Calculations on orthorhombic Ba2CuCrF8 (Fmmm) with PBEsol (remark: doubtful) yield a mean density of states in a window of roughly ±0.4 eV centred on E_F of 0.405 states/eV per atom and a degree of spin polarisation around E_F of 50.97 %. Experimentally, NiSi (Pnma) has a volume of 12.10 Å³/atom (diffraction). Calculations on MnP-type NiSi with r2SCAN yield a mean atomic volume of 11.9 Å3/atom.